Calculated properties

Y2Sb [P4/nmm], (001) surface, 8.4 Å film | HSE (remark: doubtful: it includes the strain energy of another functional's geometry) | surface energy σ 0.85 J/m^2
chalcopyrite cadmium tin arsenide, Y_Cd center, 1-in-8 replacement | HSE | calculated maximum gap around the Fermi energy 0.353 eV | calculated occupied-unoccupied gap 0.000 eV; vs lab value: undoped CdSnAs2 (chalcopyrite, I-42d): band gap = 0.26 eV
zircon-type scandium vanadate [I4_1/amd], Nb_Sc center, 1-in-6 replacement | r2SCANh | calculated maximum gap around the Fermi energy 3.336 eV | calculated occupied-unoccupied gap 0.337 eV; vs lab value: undoped ScVO4 (I41/amd): optical gap = 3.49 eV (77 K, lowest band of the luminescence excitation spectrum)
Pb1 Se2 Sn1 [P4/nmm] | GGA-PBEsol | lattice parameter along the a axis 4.251 Å | lattice constant c 12.07 Å | D_calc 7.365 g/cm3 | ⟨d_NN⟩ 2.976 Å | minimum nearest-neighbour distance 2.955 Å
ScIn2S4 [Imma], Al substituting for In (4-fold site), 1 in 8 | AM05 | DOS within ~0.4 eV of E_F 0.327 states/eV per atom
Nb1 S4 W1 [Cm], vanadium dopant on a niobium site (site 1 of 2), 1-in-6 replacement | r²SCAN (remark: doubtful: it includes the strain energy of another functional's geometry) | substitution energy E_sub 0.16 eV
Bi4 Cs3 Rb1 Sn4 [Cm] | vdW-DF (remark: doubtful: it includes the strain energy of another functional's geometry) | ΔH_mix relative to CsSnBi (P63mc) and RbSnBi (P63mc) 1.033 meV/atom
TaTi7N4 [C2/m], far pair | GGA-PBEsol | DOS within ~0.4 eV of E_F 0.486 states/eV per atom
cinnabar-type cadmium telluride, Ni_Cd center, 1-in-12 replacement | GGA-PBEsol (remark: doubtful: the moment doesn't fit the electron count, so bands are partly filled on this k-mesh) | net spin magnetization integrated over the cell 1.111 μ_B | largest atomic spin magnetic moment 0.658 μ_B
chalcopyrite cadmium germanium arsenide [I-42d], Fe_Cd center, 1-in-8 replacement | vdW-DF2 | net spin magnetization integrated over the cell 3.922 μ_B | largest atomic spin magnetic moment 2.961 μ_B
Al3 Ca2 Si4 [P2_1], neutral V_Al center (7-fold site), 36-atom supercell, referenced to the pure elements | HSE (remark: doubtful: it includes the strain energy of another functional's geometry) | energy of formation -0.19 eV
Ba1 Ga1 Pt1 [P2_13], (001) slab, 6.8 Å thick layer | r2SCAN+rVV10+SOC | DOS within ~0.2 eV of E_F 0.396 states/eV per atom
Y3Ru2Ge4 [C2/m], (010) surface, 6.4 Å film | r²SCAN | ⟨d_NN⟩ 2.590 Å | separation of the film's two opposite outermost atomic planes 4.578 Å | minimum nearest-neighbour distance 2.347 Å
Co3 Ni1 Si4 Ti4 [Pm] | PET-OMat-S (machine-learned potential) | transverse elastic wave velocity in the polycrystal 4.023 km/s | Θ_D (elastic) 565.7 K
Bi1 Nb1 Zr3 [C2/m], (001) slab, 11.0 Å thick layer | r2SCAN+SOC | DOS within ~0.2 eV of E_F 1.306 states/eV per atom
Ag1 Ba1 Bi1 Sr1 [F-43m], (110) slab, 11.5 Å thick layer | HSE | calculated electronic band gap 0.29 eV
ordered W0.875Mo0.125 [R-3m], neutral V_W center (site 2 of 3), supercell size: 32 atoms, chemical potential limit: Mo-rich | N12 (remark: doubtful: it includes the strain energy of another functional's geometry) | energy of formation 3.57 eV
Br1 Ca5 Cl9 H5 [P1], pair in the close arrangement | mBEEF (remark: doubtful: it includes the strain energy of another functional's geometry) | pair association energy (negative favors association) 0.002 eV
ordered Sn0.125Ge0.25Si0.625 [Pm], P_Ge center (next to 3 Si and 1 Sn), 1-in-8 replacement | r²SCAN | lattice parameter along the a axis 6.879 Å | lattice constant b 3.972 Å | lattice constant c 6.883 Å | avg. dopant–NN distance (4 neighbors) 2.413 Å | change in cell volume per atom -0.821 %
Mg3La [P63/mmc], (0001) surface, 5.2 Å film | vdW-DF-C09 (remark: doubtful: it includes the strain energy of another functional's geometry) | surface energy σ 1.01 J/m^2
F1 H2 K3 [Immm] | HSE | calculated minimum direct band gap 5.168 eV | hole eff. mass (directional harmonic avg.) 1.784 m_e
Ag1 In1 Sn1 [P2/m], neutral In_Sn center, 24-atom supercell, referenced to the pure elements | r²SCAN | energy of formation -0.26 eV
Cu2 Ge1 S1 Te2 [Imm2], (100) slab, 4.2 Å thick layer | r²SCAN | electron affinity χ 3.91 eV
SiGe [Imm2], Sn substituting for Ge (next to 4 Si), 1 in 16 | LDA (remark: doubtful: it includes the strain energy of another functional's geometry) | substitution energy E_sub 0.46 eV
Hg1 Se3 Te2 Zn4 [C2] | HSE | lattice parameter along the a axis 4.205 Å | lattice constant b 4.221 Å | lattice constant c 29.91 Å | D_calc 5.969 g/cm3 | ⟨d_NN⟩ 2.544 Å | mean separation ⟨d⟩ between mercury and its 4 closest neighbors 2.730 Å
ordered Sr0.5Ca1.5Ge [Pmc2_1], (010) slab, 9.0 Å thick layer | r²SCAN | electron affinity χ 2.10 eV
Nb3 Ti1 [Fm-3m], (110) slab, 4.6 Å thick layer | r²SCAN | surface energy σ 2.09 J/m^2
Ga3 In1 N2 Sb2 [Cm], (010) slab, 5.7 Å thick layer | HSE | electron affinity χ 4.04 eV
C6 Ta3 Ti2 W1 [P-1], neutral Ta_Ti center, 24-atom supercell, referenced to the pure elements | r²SCAN | energy of formation 0.77 eV
ordered Mg0.5Cd0.5S [R3m], neutral V_S center (next to 4 Mg), 32-atom supercell, referenced to the pure elements | r²SCAN | energy of formation 4.93 eV
TiO2-II [Pbcn], Ag substituting for Ti, 1 in 8 | HSE (remark: doubtful: it includes the strain energy of another functional's geometry) | substitution energy E_sub 12.51 eV
In1 Pd1 Zr6 [I4/mmm], (100) slab, 11.0 Å thick layer | GGA-PBEsol | DOS within ~0.2 eV of E_F 1.230 states/eV per atom